Relaxed structures from a DFT study of ZnO (P63mc) with Br on 1.39% of the O sites (5.9×10²⁰ cm⁻³); periodic array of neutral dopants, at the undoped r2SCAN lattice

They can include metastable forms, forms that only their symmetry keeps from distorting, and reference structures, such as a clean host or a free molecule. Many lattices were held, and may come from another functional.

A doped cell (1 Br, 71 O and 72 Zn atoms), relaxed in r2SCAN on the undoped crystal's lattice:
144
Lattice="-9.7064 -5.604 0 -9.7064 5.604 0 0 0 -15.6349" pbc="T T T"
Zn -9.673 -3.717 -15.576
Zn -17.762 -0.915 -15.576
Zn -14.56 -0.934 -15.621
Zn -8.089 -0.934 -15.621
Zn -4.886 -0.915 -15.576
Zn -12.942 1.83 -15.576
Zn -9.706 1.83 -15.576
Zn -3.269 1.887 -15.576
O -6.471 -3.736 -13.665
O -14.56 -0.934 -13.656
O -11.324 -0.934 -13.665
O -8.089 -0.934 -13.656
O -1.618 -0.934 -13.66
O -6.471 1.868 -13.665
O -12.945 -3.732 -13.619
O -9.703 -3.732 -13.619
O -17.79 -0.933 -13.619
O -4.859 -0.933 -13.619
O -12.944 1.863 -13.619
O -9.704 1.863 -13.619
Zn -8.077 -4.663 -13.013
Zn -12.939 -1.854 -13.018
Zn -9.709 -1.854 -13.018
Zn -6.482 -1.877 -13.018
Zn -3.229 -1.864 -13.012
Zn -14.573 0.929 -13.018
Zn -11.324 0.921 -13.013
Zn -8.075 0.929 -13.018
Zn -4.865 0.941 -13.013
Zn -1.618 0.927 -13.012
Zn -9.713 3.74 -13.012
Zn -6.46 3.727 -13.018
O -8.079 -4.665 -11.048
O -12.94 -1.856 -11.049
O -9.708 -1.856 -11.049
O -6.481 -1.876 -11.049
O -3.232 -1.866 -11.03
O -14.571 0.929 -11.049
O -11.324 0.923 -11.048
O -8.077 0.929 -11.049
O -4.862 0.939 -11.048
O -1.618 0.93 -11.03
O -9.71 3.738 -11.03
O -6.461 3.728 -11.049
Zn -12.955 -3.724 -10.451
Zn -9.694 -3.724 -10.451
Zn -17.779 -0.929 -10.451
Zn -4.87 -0.929 -10.451
Zn -12.945 1.851 -10.451
Zn -9.703 1.851 -10.451
Zn -6.468 -3.735 -10.409
Zn -14.56 -0.934 -10.417
Zn -11.324 -0.937 -10.409
Zn -8.089 -0.934 -10.417
Zn -1.618 -0.934 -10.401
Zn -6.473 1.869 -10.409
O -12.971 -3.717 -8.474
O -9.678 -3.717 -8.474
O -17.764 -0.919 -8.474
O -4.884 -0.919 -8.474
O -12.944 1.833 -8.474
O -9.704 1.833 -8.474
O -6.469 -3.735 -8.438
O -14.56 -0.934 -8.444
O -11.324 -0.937 -8.438
O -8.089 -0.934 -8.444
O -1.618 -0.934 -8.389
O -6.473 1.869 -8.438
Zn -11.324 -4.595 -7.932
Zn -3.3 -1.905 -7.932
Zn -9.642 3.699 -7.932
Zn -8.086 -4.669 -7.821
Zn -16.168 -1.87 -7.822
Zn -12.945 -1.859 -7.822
Zn -9.704 -1.859 -7.822
Zn -6.48 -1.87 -7.822
Zn -14.566 0.927 -7.822
Zn -11.324 0.931 -7.821
Zn -8.082 0.927 -7.822
Zn -4.856 0.935 -7.821
O -11.324 -4.612 -5.936
O -3.286 -1.897 -5.936
O -9.656 3.707 -5.936
O -8.106 -4.68 -5.838
O -12.935 -1.859 -5.845
O -9.713 -1.859 -5.845
O -6.476 -1.878 -5.845
Zn -1.618 -0.934 -5.805
O -14.571 0.935 -5.845
O -8.077 0.935 -5.845
O -4.836 0.924 -5.838
O -11.324 0.954 -5.838
O -6.466 3.726 -5.845
Zn -12.934 -3.726 -5.231
Zn -9.714 -3.726 -5.231
Zn -6.485 -3.744 -5.223
Zn -14.56 -0.934 -5.245
Zn -11.324 -0.918 -5.223
Zn -8.089 -0.934 -5.245
Zn -4.858 -0.946 -5.231
Zn -12.955 1.869 -5.231
Zn -9.694 1.869 -5.231
Zn -6.457 1.86 -5.223
Zn -8.083 4.658 -5.231
O -14.56 -0.934 -3.268
O -8.089 -0.934 -3.268
Br -1.618 -0.934 -3.298
O -12.975 -3.669 -3.244
O -9.674 -3.669 -3.244
O -6.49 -3.747 -3.239
O -17.721 -0.939 -3.244
O -11.324 -0.913 -3.239
O -4.927 -0.939 -3.244
O -12.983 1.806 -3.244
O -9.665 1.806 -3.244
O -6.452 1.857 -3.239
Zn -8.105 -4.68 -2.602
Zn -16.108 -1.894 -2.603
Zn -6.54 -1.894 -2.603
Zn -12.954 -1.795 -2.603
Zn -9.694 -1.795 -2.603
Zn -14.617 0.887 -2.603
Zn -8.032 0.887 -2.603
Zn -4.837 0.924 -2.602
Zn -11.324 0.953 -2.602
Zn -11.324 -4.234 -2.436
Zn -3.613 -2.086 -2.436
Zn -9.329 3.518 -2.436
O -8.095 -4.674 -0.626
O -11.324 -4.633 -0.551
O -16.176 -1.867 -0.629
O -12.943 -1.867 -0.629
O -9.705 -1.867 -0.629
O -6.472 -1.867 -0.629
O -3.268 -1.887 -0.551
O -14.56 0.933 -0.629
O -11.324 0.941 -0.626
O -8.089 0.933 -0.629
O -4.847 0.93 -0.626
O -9.674 3.717 -0.551
Zn -6.471 -3.736 0.001
Zn -11.324 -0.934 0.001
Zn -1.618 -0.934 -0.004
Zn -6.471 1.868 0.001
